Simulation summary

| Formula | Space group | Case | Functional | Remark | Result | lab value |
|---|---|---|---|---|---|---|
| Hf2ZrS4Se2 | C2 | - | HSE06+D3 | - | a-axis lattice constant 6.357 Å; b-axis length 11.00 Å; lattice constant c 6.172 Å; D_calc 5.650 g/cm^3; average nearest-neighbour interatomic distance 2.561 Å; β (conventional cell) 90.87 deg | - |
| monoclinic Hf₆Fe₅Ni | C2/m, No. 12 | Zn_Fe (site 2 of 3), substituted fraction x = 1/10 | r²SCAN | doubtful: the cells may be in different spin or electronic states, so their differences needn't come from the stated change | a-axis lattice constant 7.750 Å; b-axis length 13.42 Å; lattice constant c 4.475 Å; average of the 8 shortest interatomic distances from the doping site 2.778 Å; relative change in volume per atom 3.329 % | - |
| Ta6Co7 | R-3m | Zn substituting for Co (6-fold site), 1 in 28 | r²SCAN | - | a-axis lattice constant 4.842 Å; lattice constant c 25.85 Å; average of the 6 shortest interatomic distances from the doping site 2.445 Å; relative change in volume per atom 0.389 % | - |
| half-Heusler TaIrGe | - | - | r²SCAN | - | a-axis lattice constant 5.984 Å; D_calc 13.82 g/cm^3; average nearest-neighbour interatomic distance 2.591 Å; minimum nearest-neighbour distance 2.591 Å | a = 5.966 Å (cubic half-Heusler (LiAlSi-type), powder XRD) |
| monoclinic HfSeTe | C2/m, No. 12 | As_Se, substituted fraction x = 1/12 | r2SCAN+D3(BJ) | - | a-axis lattice constant 14.52 Å; b-axis length 3.846 Å; lattice constant c 6.683 Å; average of the 3 shortest interatomic distances from the doping site 2.607 Å; relative change in volume per atom -0.864 % | - |
| rhombohedral Na₆P₂SbSe₇ | R3m, No. 160 | large pair separation | r²SCAN | - | a-axis lattice constant 10.38 Å; lattice constant c 26.05 Å; closest separation of the Sb atom pair 6.393 Å | - |
| hexagonal Nb₂FeGa₃ | P6₃/mmc, No. 194 | - | GGA-PBEsol | - | a-axis lattice constant 5.028 Å; lattice constant c 7.845 Å; D_calc 8.717 g/cm^3; average nearest-neighbour interatomic distance 2.588 Å; minimum nearest-neighbour distance 2.447 Å | - |
| monoclinic Nb₁₄AlB₁₃ | C2, No. 5 | - | r²SCAN | - | a-axis lattice constant 11.87 Å; b-axis length 8.819 Å; lattice constant c 7.390 Å | - |
| rhombohedral nickel oxide | R-3m, No. 166 | Re_Ni, substituted fraction x = 1/14 | GGA-PBEsol | - | a-axis lattice constant 2.919 Å; lattice constant c 7.315 Å; average of the 6 shortest interatomic distances from the doping site 2.041 Å; relative change in volume per atom 2.975 % | - |
| orthorhombic Sn₂STe | Pmc2₁, No. 26 | - | r²SCAN | - | a-axis lattice constant 4.174 Å; b-axis length 4.876 Å; lattice constant c 11.79 Å | - |
| AlB2-type titanium diboride | P6/mmm, No. 191 | Pb_Ti, x_Pb = 25% | r²SCAN | - | a-axis lattice constant 3.050 Å; lattice constant c 3.590 Å; average of the 12 shortest interatomic distances from the doping site 2.549 Å; relative change in volume per atom 13.33 % | - |
| Hf3Si | I4/mmm | - | r²SCAN | - | a-axis lattice constant 4.130 Å; lattice constant c 9.140 Å; D_calc 12.01 g/cm^3; average nearest-neighbour interatomic distance 2.920 Å; minimum nearest-neighbour distance 2.920 Å | - |